ordered Zn0.5Cd0.5Te (space group P-4m2, tetragonal) (at p = 1.5 GPa) was studied in HSE06@PBE, where its computed band-gap energy equals 1.71 eV. Within PBE+D3(BJ), ZnCd3S4 (space group Cm) (+2% uniaxial strain along [001]) is found to have a total energy per atom referenced to zero strain of 1.538 meV atom⁻¹ and a uniaxial tensile stress (negative in compression) of 1.023 GPa. A nanosheet of ordered In0.5Ga0.5Te was studied in DFT (PBE), where its CBM depth below vacuum equals 3.98 eV. ordered Zr0.5Hf0.5O2 (space group P21/c, monoclinic) (same cell size and shape as ZrTiO4) was studied in DFT (r2SCAN), where its effective mass of electrons equals 0.68 m_0. Within DFT (r2SCAN), HfO8V2W (space group P2, monoclinic) is found to have a net magnetic moment μ of 0.33 μ_B/atom. Experimentally, ZnO (P63mc) has a shear modulus of 45.5 GPa (single crystal, 298 K) and a Young's modulus of 123.5 GPa (bulk reference value, conventional grain size). Within WC, ZnO (space group F-43m) is found to have a Voigt–Reuss–Hill shear modulus of 34.56 GPa, a Hill-averaged Young's modulus of 96.36 GPa and an elastic stiffness coefficient c44 of 60.96 GPa. A nanosheet of HfSTe was studied in DFT (r2SCAN), where its CBM depth below vacuum equals 5.23 eV. GeSiSn (space group Imm2, orthorhombic) (uniaxial ε_[100] = +3%, ε⊥ = 0) was studied in DFT (r2SCAN), where its total energy per atom referenced to zero strain equals 8.353 meV atom⁻¹ and its uniaxial tensile stress (negative in compression) equals 3.513 GPa. Within DFT (PBE), ordered HgSe0.5S0.5 (space group P-4m2, tetragonal) (-3.6% equibiaxial strain in (100)) is found to have a mean atomic volume of 28.0 Å^3/atom. MoSeTe (space group P-6m2, hexagonal) ((0001)-plane biaxial strain: +2%, cell clamped out of plane) was studied in rev-vdW-DF2 (remark: doubtful), where its total energy per atom referenced to zero strain equals 9.745 meV atom⁻¹. Within DFT (PBEsol), Heusler Au2InY (space group Fm-3m, cubic) is found to have a frequency of the lowest Γ-point optical mode (negative values denote imaginary frequencies) of 69.61 cm⁻¹. Sr2Zr2SSe5 (space group Amm2) was studied in SevenNet-l3i5 (machine-learned potential), where its mean atomic volume equals 27.7 Å^3/atom. Within DFT (PBE), Au4VZn9 (space group C2/m, monoclinic) is found to have a unit-cell parameter a of 11.09 Å, a lattice constant b of 7.531 Å, a c-axis lattice parameter of 5.519 Å and a β angle of the conventional unit cell of 98.40 degrees. As2Sb2SeTe5 (space group Pm) was studied in MACE-MPA-0 (machine-learned potential) (remark: doubtful: it includes the strain energy of another functional's geometry), where its ΔEf equals -0.07 eV atom⁻¹. BrClCsISn (space group P4/mmm, tetragonal) (+2.4% uniaxial strain parallel to [100]) was studied in DFT (PBE), where its mean atomic volume equals 43.2 Å^3/atom. In the lab, SSeW (P3m1) shows an optical gap of 1.9 eV (film, 1 layer, 0 K, photoluminescence). SSeW (space group P-3m1, trigonal) (+2.4% uniaxial strain parallel to [1-100]) was studied in GW (G₀W₀@PBE), where its computed band-gap energy equals 1.10 eV.